First-principles data

crystal  space group  case  lab value  theory  remark  result
Ca4Pt3  R-3m  (10-11) surface, 8.3 Å film  -  r²SCAN+SOC  -  work function 2.42 eV
RuCuO4  Pnc2  neutral Cu-on-Ru antisite, 24-atom cell  -  DFT-r2SCAN  -  electronic density of states near the Fermi level (within about 0.4 eV) 0.597 states/eV per atom
Sc₅SbTe₄  I4/m, tetragonal  neutral Te monovacancy, periodic cell with 30 atoms  -  DFT-r2SCAN  -  electronic density of states near the Fermi level (within about 0.4 eV) 0.630 states/eV per atom
CaY₂Cu₆ intermetallic  P6/mmm, hexagonal  (101̄0)-oriented surface, 6.3 Å slab  -  DFT-PBEsol  -  surface energy per unit area 1.47 J/m^2
zirconium tantalum tungsten carbide Zr₂Ta₂WC₅  Cm, monoclinic  Hf substitutional on Zr (site 2 of 2), 1 of 6 replaced  -  DFT-PBEsol  -  ΔE_sub -0.11 eV
MnFe5PtPd  Amm2  Ag substituting for Pd, 1 in 4  -  r²SCAN+rVV10  doubtful: it includes the strain energy of another functional's geometry  ΔE_sub 1.35 eV
Mn3Co5  Pmm2  -  -  DFT-PBEsol  doubtful  calculated energy gap 0.00 eV
Sr₂Te₃Se₃  Cm, monoclinic  -  -  mTASK  doubtful  direction-averaged hole mass m_h (harmonic mean) 0.563 m_0
thallium tungsten bromide Tl₂WBr₆  I4/m, tetragonal  (101)-oriented surface, 17.6 Å slab  -  BEEF-vdW  -  work function 4.79 eV
hexagonal ZrP  P63/mmc  B substituting for P (site 1 of 2), 1 in 16  -  WC  doubtful: it includes the strain energy of another functional's geometry  ΔE_sub 1.71 eV
PbSn4SeTe4  I4/mmm  (100) surface, 4.4 Å film  -  DFT-r2SCAN  -  conduction band minimum below the vacuum level 3.61 eV
Nb₂Cr₃Mo intermetallic  R3̄m, rhombohedral  -  -  rSCAN  doubtful: it includes the strain energy of another functional's geometry  formation energy from the elements 0.17 eV per atom
Cu₂GeO₃(010) slab  Cc, monoclinic  15.9 Å slab  -  vdW-DF2  doubtful: the cells may differ in a second way, such as a distortion that only some of them made, so their differences needn't come from the stated change  conduction band minimum below the vacuum level 5.57 eV
cadmium mercury zinc telluride CdHgZn₃Te₅  R3m, rhombohedral  -  -  BEEF-vdW  -  effective mass of electrons 0.04 m_0
LiZnCl3  C2/m  sheet, 1 layer  -  r²SCAN+D3(BJ)  -  calculated direct band gap 5.487 eV
titanium platinum silicide TiPtSi  Pnma, orthorhombic  neutral Si-on-Pt antisite, relative to the pure elements, supercell of 24 atoms  -  rMS-RPBEl  doubtful: it includes the strain energy of another functional's geometry  formation energy 2.49 eV
double perovskite FeCa₂SbO₆  -  Mn substitutional on Fe, 1 of 4 replaced  -  DFT-r2SCAN  not the ground state  total spin magnetic moment of the cell 19 μ_B; max. atomic spin moment m_s 4.064 μ_B
thallium cadmium antimonide TlCdSb  Pnma, orthorhombic  (010)-oriented surface, 7.4 Å slab  -  r²SCAN+SOC  -  conduction band minimum below the vacuum level 4.07 eV
InZr₄C₂S  P6̄m2, hexagonal  -  -  DFT-r2SCAN  -  electronic density of states near the Fermi level (within about 0.4 eV) 0.250 states/eV per atom
hafnium zirconium tin selenide HfZrSn₂Se₈  P3m1, trigonal  Sb substitutional on Se (site 7 of 8), 1 of 32 replaced  -  DFT-r2SCAN  doubtful: it includes the strain energy of another functional's geometry  ΔE_sub 2.88 eV
lanthanum palladium nickel antimonide LaPdNiSb₂  P4/nmm, tetragonal  -  -  PBEsol+DMFT  -  largest long-lived d-shell local moment in the paramagnetic state 0.041 μ_B; maximum equal-time d-shell moment 0.949 μ_B; quasiparticle mass enhancement factor m*/m_b 1.077
HfTiSnS6  R3  Bi substituting for Hf, 1 in 4  -  r²SCAN+D3(BJ)  -  a-axis length 6.248 angstrom; lattice parameter c 17.51 angstrom; average bond length at the dopant site (6 nearest neighbors) 2.677 angstrom; volumetric strain based on volume per atom 1.085 %
RbUAuSe3  Cmcm  (110) surface, 11.9 Å film  -  DFT-r2SCAN  -  magnetic moment per atom 0.33 Bohr magnetons per atom
Ag₈PdZnAl₂ intermetallic  P4mm, tetragonal  middle pair  -  SCAN+rVV10  doubtful: it includes the strain energy of another functional's geometry  pair interaction energy (negative = attractive) -0.151 eV
BaMn2Bi2  I4/mmm  -  ordered moment 3.83 μB (ThCr2Si2-type, single crystal, for Mn, 4 K, single-crystal neutron diffraction)  DFT-PBEsol  not the ground state  electronic density of states near the Fermi level (within about 0.2 eV) 0.941 states/eV per atom; spin polarisation near the Fermi level -46.68 %; max. atomic spin moment m_s 3.814 μ_B
Al₂GaInB₂Sb₆  P1, triclinic  -  -  DFT-r2SCAN  -  GaAlBSb₃–InAlBSb₃ mixing energy (Cm endmembers as reference) 1.943 meV/atom
SrCa₂Mg₂Ga₂ intermetallic  R3̄m, rhombohedral  -  -  DFT-PBEsol  -  bulk modulus B_0 31 GPa
scandium telluride ScTe  P6₃/mmc, hexagonal  Sn substitutional on Sc, with 25% tin  -  DFT-r2SCAN  -  electronic density of states near the Fermi level (within about 0.4 eV) 0.612 states/eV per atom
Sc4HfN5  Immm  B substituting for N (site 3 of 3), 10% B  -  DFT-r2SCAN  -  a-axis length 3.210 angstrom; unit-cell edge length b 4.530 angstrom; lattice parameter c 16.14 angstrom; average bond length at the dopant site (6 nearest neighbors) 2.303 angstrom; volumetric strain based on volume per atom 3.024 %
Li2CaAg2As2  R-3m  -  -  DFT-PBEsol  without LO-TO splitting  maximum zone-center phonon frequency (no LO-TO splitting) 369 cm^-1
hafnium titanium silicide Hf₂Ti₃Si₄  P2₁/c, monoclinic  Al substitutional on Si (next to 3 Hf, 1 Si and 5 Ti), with 12.5% aluminum  -  DFT-r2SCAN  -  a-axis length 6.797 angstrom; unit-cell edge length b 6.826 angstrom; lattice parameter c 6.627 angstrom; average bond length at the dopant site (9 nearest neighbors) 2.687 angstrom; volumetric strain based on volume per atom 1.448 %
Mg₂PdBi intermetallic  P4/mmm, tetragonal  (110)-oriented surface, 7.0 Å slab  -  r²SCAN+SOC  -  electronic density of states near the Fermi level (within about 0.2 eV) 0.270 states/eV per atom